Ru2CoCu (space group No. 187), (11-20) facet, 7.8 Å film by PBEsol -> surface energy 2.88 J/m2
TiHf2S6 (space group No. 162), atomically thin sheet, 2 layers by HSE06 -> calculated band gap 1.53 eV
Ag2SiAs2 (space group No. 122) by r2SCAN -> volume 20.6 Å³/atom
CaPdAuGa2, (100)-oriented film, about 8 Å thick (on the ordered crystal's own axes) by PBEsol (remark: doubtful) -> density of states within about 0.2 eV of the Fermi level 0.645 states/eV per atom
HfNb2WN4 (space group No. 187), (11-20) facet, 5.9 Å film by r2SCAN -> mean distance to the nearest neighbour 2.067 Å, distance between the film's outermost nuclei 4.505 Å, shortest distance between two atoms 1.988 Å
La4Pt3Ag (space group No. 25), lead substitutional on silver, 1 in 4 by optB88-vdW -> density of states within about 0.4 eV of the Fermi level 0.752 states/eV per atom
Y2LuAu5 (space group No. 38) by r2SCAN -> volume 21.8 Å³/atom
Sc2Rh5GaB2 (space group No. 127), aluminum substitutional on boron, 1 in 8 by MS-B86bl (remark: doubtful: it includes the strain energy of another functional's geometry) -> substitution energy 0.84 eV
Mg2Al3B10 (space group No. 191), silver substitutional on magnesium, 25% Ag by TASK -> density of states within about 0.4 eV of the Fermi level 0.097 states/eV per atom
InClBr2 (space group P1), sheet, 2 layers by r²SCAN+rVV10 -> cleavage energy 0.19 J/m2
ScCrO3 (space group Pnma) by RS-DDH (remark: not the ground state) -> calculated widest gap near the Fermi level 3.751 eV, calculated gap between filled and empty levels 3.751 eV, largest spin moment on one atom 2.548 μB; vs measured: ordered moment 2.7 μB (for Cr, 1.5 K, neutron powder diffraction)
K2HSBr (space group No. 11) by r2SCAN -> mean electron mass 0.41 m_e
IrB, (11-20)-oriented film, about 14 Å thick, with Ni for the outermost Ir by HISS -> calculated band gap 0.00 eV
CsTlZn2Sb2 (space group No. 164), (11-20) facet, 11.3 Å film by HISS -> calculated band gap 1.00 eV
WMoRu5Ir (space group No. 38) by r2SCAN -> density of states within about 0.4 eV of the Fermi level 0.828 states/eV per atom
Ti5Ge2Sb (space group No. 140), neutral vacant germanium site, 32-atom cell by HSE06 -> density of states within about 0.4 eV of the Fermi level 0.689 states/eV per atom
Nb6Fe7 (space group No. 166) by AM05 -> density of states within about 0.4 eV of the Fermi level 1.218 states/eV per atom, spin polarisation near the Fermi level -7.63 %, largest spin moment on one atom 1.242 μB
In6P2As3Sb (space group No. 10), neutral antimony-on-phosphorus antisite defect, 24-atom cell, from the pure elements by WC (remark: doubtful: it includes the strain energy of another functional's geometry) -> defect formation energy 0.00 eV
ordered Cd0.2Zn0.8Te (space group No. 8), neutral vacant tellurium site (site 2 of 5), 30-atom cell by r2SCAN -> mean outward shift of the defect site's first shell of neighbours -0.176 Å, largest shift of a host atom 0.852 Å
CdHg5STe5 (space group No. 8), neutral vacant tellurium site (site 3 of 5), 36-atom cell, from the pure elements by HSE06 (remark: doubtful: it includes the strain energy of another functional's geometry) -> defect formation energy 1.65 eV
MnZnF4 (space group P21/c), (010) surface, 4.8 Å film by HSE06 (remark: not the ground state) -> ionization energy 7.96 eV
Ga2SbBi (space group No. 115), phosphorus substitutional on bismuth, 1 in 8 by mBEEF (remark: doubtful: it includes the strain energy of another functional's geometry) -> substitution energy -0.48 eV
Na2MgAlF7 weberite, chlorine substitutional on fluorine (next to 1 Al), 1 in 28 by HSE06 -> lattice constant a 7.105 Å, lattice constant b 10.06 Å, lattice constant c 7.481 Å, mean distance from the doped site to its nearest neighbour 2.314 Å, change in volume per atom 2.736 %
Ni2AuIn (space group Fm-3m) by PBEsol -> reflectance at 589 nm 47.35 %, refractive index at 589 nm 2.272, extinction coefficient at 589 nm 2.560, refractive index at 193 nm 1.453, extinction coefficient at 193 nm 2.036